Task: estimate the r2SCAN+rVV10 result for Ba$_{5}$O$_{2}$Sb$_{2}$ (Cc, #9).
Answer: bulk modulus B$_{0}$ 37 GPa

Task: estimate the Meep, on r2SCAN+rVV10 with the gap of HSE06 result for CdMg$_{3}$Se$_{4}$ (P-43m, #215).
Answer: zone efficiency of a planar lens at 532 nm 45.7 %

Task: estimate the rev-vdW-DF2 result for AlGeHo (Cmcm, #63) (remark: 4f moments left out).
Answer: magnetic moment 0.00 Bohr magnetons per atom

Task: estimate the r2SCAN meta-GGA result for lithium scandate (I4$_{1}$/amd, #141).
Answer: r2SCAN Boltzmann-transport lattice thermal conductivity κ$_{l}$ along the best-conducting direction at room temperature 5.91 W/m-K

Q: What does r2SCANh give for NaAgGa2O4 (I-4)?
A: The magnetic moment is 0.00 Bohr magnetons per atom.

Task: estimate the HSE06 hybrid DFT result for Cd$_{4}$Te$_{5}$Zn (R3m, #160).
Answer: frequency of the highest optical mode at Γ calculated with the HSE06 hybrid functional, neglecting LO–TO splitting 183 cm^-1, HSE06 I$_{IR}$ of the most intense line 419 km/mol per formula unit, total IR intensity per unit volume (HSE06) 3.84 km/mol per Å³, HSE06-calculated ratio of the strongest infrared line's strength to the summed strength of all lines 32 % and frequency ω of the mode with the highest IR intensity at the HSE06 level 141 cm^-1

Task: estimate the HSE06 hybrid DFT result for Er2CTe (R-3m) (remark: 4f levels left out).
Answer: computed E$_{gap}$ 0.00 eV

Q: What does r2SCAN meta-GGA give for the (100) facet of strontium yttrium tantalate (I4/m, #87)?
A: The γ$_{surf}$ is 1.24 J/m2.

Task: estimate the HSEsol, of the electrons alone, at long wavelengths result for bromellite (beryllia).
Answer: double refraction 0.016 and index of refraction 1.717
In the lab, it shows a size of the birefringence of 0.015 (bromellite, at 589 nm) and a refractive index of 1.719 (hexagonal, 293 K).

Task: estimate the r2SCAN+rVV10 result for wurtzite silicon carbide.
Answer: maximum zone-center phonon frequency without the nonanalytic correction 848 cm^-1, dominant Raman peak position (700–1400 cm⁻¹ window) 776 cm^-1, absolute Raman efficiency of the dominant line in the 700–1400 cm⁻¹ window 73.0 10⁻⁹ per cm and steradian, fraction of the full spectrum's integrated Raman intensity due to the strongest line from 700 to 1400 cm⁻¹ 49 % and total Raman scattering efficiency in the 700–1400 cm⁻¹ range (excluding LO modes) 146.2 10⁻⁹ per cm and steradian
Measurements on SiC (3-layer polytype, F-43m) find a highest zone-centre phonon of 795 cm⁻¹ (Raman).

Q: What does AMSET (on r2SCAN's bands) give for BaBi$_{2}$O$_{4}$ (C2/m, #12)?
A: The electron mobility in the photodiode is 7.0 cm²/(V s) and the hole drift mobility in the photodiode is 4.1 cm²/(V s).

Q: What does r2SCAN+U, with HSE06's ε∞ give for Ba9Ca3La4Fe8O30 (P1)?
A: The maximum thickness-extensional electromechanical coupling k_t² is 0.5 %, the maximum longitudinal piezoelectric voltage coefficient is 16.2 mV m/N, the highest thin-film figure of merit for energy harvesting (e31,f²/ε) is 1.2 GPa and the largest squared coupling factor of the thickness-shear mode is 1.0 %.